Computed values

* monoclinic ordered Sr₀.₂Ca₀.₈O [C2/m]: r2SCAN computed Eg^dir 4.35 eV
* tetragonal Li₂BeS₂ [P-4m2], P-on-S substitution (PS): r²SCAN+rVV10, against HSE06's band edges defect donor level below the conduction band edge 2.57 eV, dopant's acceptor transition level relative to the VBM 1.53 eV, deepest defect energy level (above the VBM or below the CBM, whichever is closer) 1.53 eV
* tetragonal Zr₃TlH₅ [P4/nmm], spin-unpolarized: r²SCAN+rVV10 crystal density 7.68 g/cm3, E_coh 4.07 eV per atom, density of states at the Fermi level 0.198 per eV per atom
* Rh2GaSn2 [P-3m1]: r2SCAN total magnetic moment per atom 0.00 μB per atom
* tetragonal LiHg₂InTe₄ [I-42m]: r²SCAN with spin-orbit coupling r2SCAN valence-band split-off energy 0.804 eV, r2SCAN spin splitting at the valence band maximum 1 meV, r2SCAN-calculated Rashba SOC parameter α of the VB edge 0.11 eV Å, spin splitting at the bottom of the conduction band with the r2SCAN meta-GGA 0.000 meV, r2SCAN Rashba coefficient αR at the CBM 0.03 eV Å
* TlCdGaS4 [I-4]: HSE06 computed band gap 2.18 eV
* orthorhombic LiVO₂(OH)₂ [Fdd2]: r2SCAN formation enthalpy -1.90 eV per atom
* orthorhombic Tl₂CuPS₄ [C222]: rev-vdW-DF2 formation enthalpy -0.35 eV per atom
* tetragonal Y₂Co [I4/mcm], (100) surface plane, spin-unpolarized: PBE specific surface energy 0.73 J m⁻²
* tetragonal ZnAl [P4/mmm], (103) surface plane: RPBE energy of chlorine adsorption with the revised Perdew–Burke–Ernzerhof (RPBE) functional -1.12 eV, energy of adsorption of OH (GGA-RPBE) -0.78 eV, RPBE-calculated ΔE_ads(Cl) − ΔE_ads(OH) -0.34 eV
* rhombohedral ThNF [R-3m]: an optimally tuned hybrid with spin-orbit coupling computed band gap 3.56 eV; vs experiment: band gap 3.0 eV (approximate experimental value)
* tetragonal BaRu₂AsP [P4/mmm], (001) surface plane, same orientation, cut at a different position: r2SCAN specific surface energy 0.94 J m⁻²
* CuZn (B₂) evaluated at 1 on the Zn-richness scale: VASP (PBEsol) {100} area fraction 19.9 %, proportion of the predominant facets 77.2 %, facet-to-facet variation in work function 256 meV, average surface stress τ_avg 1.32 N/m
* rhombohedral BaPd₃ [R-3m], interstitial H atom (Hᵢ): r2SCAN E_bind (single H interstitial) 0.52 eV, volume change on inserting one H atom 5.3 Å3
* tetragonal Ti₃Ge₃Sb₂S [P4/nmm], (001) surface plane: r2SCAN specific surface energy 0.71 J m⁻²
* ilmenite-type ZnGeO3 [R-3]: a hybrid's calculation of manganese's light (HSE06 ΔSCF on r²SCAN+U's structure, scaled to measurement) luminescence energy of divalent manganese 1.92 eV
* rhombohedral Na₃AuPo₂ [R-3c]: r²SCAN+rVV10 total magnetic moment per atom 0.00 μB per atom
* rhombohedral Pd₄As₃Te₂ [R3m]: r2SCAN formation enthalpy -0.28 eV per atom
* rhombohedral NaRa₃SbO₆ [R-3c]: r2SCAN crystal density 7.83 g/cm3, formation energy ΔEcp relative to the most competing phases -105 meV per atom, E_coh 4.68 eV per atom
* monoclinic K₂YInO₄ [P2/m]: r2SCAN ionisation energy of a hydrogen-like donor 52.14 meV, aB* of a hydrogen-like donor 11.9 Å, ε_static (point-charge screening) 11.6
* sodium-doped SnSe with a dopant concentration of 10^19 cm⁻³, grown at 700 °C and anion share 1: VASP (PBEsol with hybrid band edges) log₁₀ of the free-hole density nh in cm⁻³ 19.78, log₁₀(compensating charge density/cm⁻³) 15.97, log₁₀ of the solubility C_sol in cm⁻³ 20.44, supersaturation (μ − μ_sat) -0.457 eV
* rhombohedral Rb₂GeTeO₆ [R3]: HSE06 computed Eg^dir 4.76 eV
* tetragonal LaFeGe₃ [I4mm]: r2SCAN largest local moment 1.69 μB, saturation magnetization 0.14 T, modulus of the electron spin polarization P(EF) 7 %, energy of the lowest non-ferromagnetic order relative to the ferromagnetic state 49 meV per magnetic atom
* cubic Au₂Al [Fm-3m], (331) surface plane: r²SCAN+rVV10 vacuum work function 4.69 eV